First-principles data

tetragonal Ca4Zr3O10 in I4/mmm, no. 139 | PBEsol | volume per atom: 13.9 Å^3/atom
rhombohedral Mg3HgZn3O7 in R3m, no. 160 | PBEsol | volume per atom: 12.5 Å^3/atom
PtVMoS6 in Cm, at 1 GPa | rev-vdW-DF2 | volume per atom: 17.1 Å^3/atom
rhombohedral CaZnCdTeO6 in R3, no. 146 | PBEsol | volume per atom: 12.5 Å^3/atom
YAu2Sn2 in P4/nmm | r2SCAN | volume per atom: 23.5 Å^3/atom
orthorhombic LaIrGa2 in Cmcm, no. 63 | r2SCAN | volume per atom: 20.9 Å^3/atom
monoclinic C7H6N2 in P21, no. 4, at 1 gigapascals | r2SCAN+D3(BJ) | volume per atom: 8.7 Å^3/atom; vs experiment: C7H6N2 (P21) at ambient pressure: volume = 9.55 Å³/atom (110 K, diffraction)
CoTi2Te4 in C2/m | HSEsol+SOC | volume per atom: 21.2 Å^3/atom
chalcopyrite-type zinc tin phosphide, (110) in-plane biaxial strain of +2% | r2SCAN | volume per atom: 23.2 Å^3/atom
monoclinic C5H4Cl2OS2 in C2/c, no. 15 | rVV10 | volume per atom: 14.0 Å^3/atom
orthorhombic Cs2PdF3I in Amm2, no. 38 | HSE06 | volume per atom: 27.7 Å^3/atom
HfRu4Zn2Ge in P4/mmm | MACE-MPA-0 (machine-learned potential) | volume per atom: 14.7 Å^3/atom
trigonal Hg2CdSeTe2 in P3m1, no. 156 | Stillinger-Weber (force field) | volume per atom: 31.7 Å^3/atom
orthorhombic CoPtGa8 in Cmmm, no. 65 | PET-OMat-S (machine-learned potential) | volume per atom: 18.6 Å^3/atom
tetragonal Cs4RbAuO2Se in P4/mmm, no. 123 | SevenNet-0 (machine-learned potential) | volume per atom: 38.0 Å^3/atom
YPd5Ge2 in Immm | PBEsol | volume per atom: 16.6 Å^3/atom
LiZrCoPb in P4222 | PET-OMat-S (machine-learned potential) | volume per atom: 17.1 Å^3/atom
rhombohedral Pd3In2Sn3 in R-3m, no. 166 | PBEsol | volume per atom: 19.9 Å^3/atom
BaSrTi2O6 in P4mm, -0.8% biaxial strain in the (001) plane | r2SCAN | volume per atom: 12.4 Å^3/atom
V4Mo3Co2 in P-3m1, at 8 GPa | PET-OMat-S (machine-learned potential) | volume per atom: 13.1 Å^3/atom
B8 magnesium telluride, [1-100] axis strained uniaxially by -0.5% | r2SCAN | volume per atom: 26.2 Å^3/atom; vs experiment: unstrained MgTe (P63mc): volume = 33.00 Å³/atom (diffraction)
trigonal Cd3Zn3Se5Te in P3m1, no. 156, (0001) in-plane biaxial strain of +1.6% | HSE06 | volume per atom: 27.6 Å^3/atom
RuIr in Pmma | BEEF-vdW | volume per atom: 14.3 Å^3/atom
trigonal La2Al2Pb3Ge in P3m1, no. 156, [11-20] axis strained uniaxially by +0.8% | PBEsol | volume per atom: 27.5 Å^3/atom
rhombohedral ordered Ge1.5Si1.5C2 in R3m, no. 160, at 4 gigapascals | r2SCAN+rVV10 | volume per atom: 12.5 Å^3/atom
Al5B2P2As5 in R3m, +1% biaxial strain in the (0001) plane | GFN1-xTB (tight binding) | volume per atom: 19.2 Å^3/atom
orthorhombic Fe3Ni in Immm, no. 71, at 2 gigapascals | r2SCAN | volume per atom: 11.4 Å^3/atom
Pt2In3 in P-3m1, -1.5% uniaxial strain along [0001] | PBEsol | volume per atom: 19.7 Å^3/atom
tetragonal CsK2InBr4 in I4/mmm, no. 139 | r2SCAN | volume per atom: 39.9 Å^3/atom
Hg3ZnS2Se2 in P3m1, -0.5% uniaxial strain along [1-100] | PET-MAD-S 1.6 (machine-learned potential) | volume per atom: 26.1 Å^3/atom
rhombohedral As2S2Se in R-3m, no. 166 | HSE06+D3(BJ) | volume per atom: 19.9 Å^3/atom
tetragonal HfTiNbSn in P4mm, no. 99, (001) in-plane biaxial strain of -0.8% | HSE06 | volume per atom: 19.3 Å^3/atom